Calculated properties

Task: estimate the HSE12s result for the (100) surface of Mg2Cd3S5 [I-4m2] (8.2 Å film).
Answer: VBM depth below vacuum 6.8 eV

Task: estimate the TM result for the (001) facet of CaAuAl2 [Cmcm] (10.5 Å thin film).
Answer: calculated energy band gap 0.0 eV

Task: estimate the MACE-MPA-0 (machine-learned potential) result for a neutral vacancy on the Sc sublattice (site 2 of 2) in Y2Sc4InN7 [R-3m] (42-atom simulation cell, with respect to the elemental phases).
Answer: formation enthalpy 7.2 eV

Task: estimate the r2SCAN meta-GGA result for a Cd atom occupying an Ag lattice site in Sr4PtAg [P4/mmm] (1-in-4 replacement).
Answer: a 5.354 angstrom, unit-cell edge length c 7.673 angstrom, mean dopant–neighbour distance over the 8 closest atoms 3.393 angstrom and ΔV_atom/V_atom 1.125 %

Q: What does SevenNet-0 (machine-learned potential) give for B2 MoW?
A: The shear modulus (VRH average) is 16.44 GPa, the VRH-averaged elastic modulus E is 48.38 GPa, the ΔH_mix from the Im-3m end members Mo and W is -25.43 meV atom⁻¹, the ν_VRH is 0.471, the isotropic aggregate V_P is 4.580 km s⁻¹ and the shear sound speed (polycrystalline) is 1.066 km s⁻¹.

Q: What does OFR2 give for a Fe atom occupying a Mn lattice site in TiVCrMn [P4mm] (1-in-8 replacement)?
A: The density of electronic states g(E) within roughly 0.4 eV on either side of the Fermi level is 1.109 states/eV per atom.

Q: What does r2SCAN+rVV10 give for Ag2HgSI2 [Cmc21]?
A: The atomic volume is 31 A^3/atom.
As measured, it has a volume of 30.60 Å³/atom (diffraction).

Q: What does AM05 give for a neutral vacancy on the Pd sublattice (8-fold site) in Pd4CuAl3 [P4/mmm] (32-atom simulation cell, with respect to the elemental phases) (remark: doubtful: it includes the strain energy of another functional's geometry)?
A: The formation enthalpy is 2.0 eV.

Q: What does r2SCAN+rVV10 give for Al substituting for B in MnB2TiO6 [R-3] (7.14% Al)?
A: The total spin magnetic moment of the cell is 35 μ_B and the highest spin magnetic moment among all atomic sites is 4.422 μ_B.

Task: estimate the HSE06 hybrid DFT result for the (100) facet of CaFeNiSi2 [I-4m2] (11.6 Å thin film) (remark: doubtful: it includes the strain energy of another functional's geometry).
Answer: specific surface energy 0.8 J/m^2

Task: estimate the HSE06 hybrid DFT result for the (100) surface of CrAu8 [I4/mmm] (8.6 Å film) (remark: doubtful: it includes the strain energy of another functional's geometry).
Answer: specific surface energy 1.0 J/m^2

Q: What does HSEsol give for W2Co3Pt4 [C2/m]?
A: The magnetic moment is 0.5 μ_B/atom.

Q: What does DFT (PBEsol) give for MgLaSc2Pd4 [R-3m]?
A: The density of electronic states g(E) within roughly 0.4 eV on either side of the Fermi level is 0.643 states/eV per atom.

Q: What does HSE12s give for the (101) surface of V4Ru4Ir5 [I4/m] (10.5 Å film) (remark: doubtful: it includes the strain energy of another functional's geometry)?
A: The specific surface energy is 3.3 J/m^2.

Q: What does r2SCAN+rVV10+SOC give for the (11-20) facet of Zr4Sn2CN [P-3m1] (5.0 Å thin film)?
A: The density of electronic states g(E) within roughly 0.2 eV on either side of the Fermi level is 0.620 states/eV per atom.

Q: What does r2SCAN+rVV10 give for GeSbTe3 [P21/m]?
A: The atomic volume is 30 A^3/atom.